Experiment gives AlSrSi (phase not stated) a band gap of 0 eV (a metal, no gap). When AlSrSi (P6_3/mmc, hexagonal) is calculated with r2SCAN meta-GGA, the calculated bandgap energy is 0.0 eV.

We ran GW (G0W0 from r²SCAN) on Ba2LaRuO6 (R-3) and found that its calculated bandgap energy is 2.2 eV.

When MnRbSbCl6 (P312, trigonal) is calculated with HSE06 hybrid DFT, the calculated bandgap energy is 4.3 eV.

We ran HSE06 hybrid DFT on TiCsP2O7 (P2_1/c, monoclinic) and found that its calculated bandgap energy is 3.1 eV.

We ran HSE06 hybrid DFT on Fe2Sr3O5 (Immm, orthorhombic) and found that its calculated bandgap energy is 2.2 eV.

When SrMg2P2O8 (P-3, trigonal) is calculated with r2SCAN meta-GGA, the calculated bandgap energy is 5.5 eV.

As measured, MnV2O6 (C2/m) has a band gap of 1.31 eV (powder, diffuse reflectance). When brannerite-type manganese(II) metavanadate is calculated with HSE06 hybrid DFT, the calculated bandgap energy is 2.2 eV.

When K2PbI2F2 (I4/mmm) is calculated with HSE06 hybrid DFT, the calculated bandgap energy is 3.9 eV.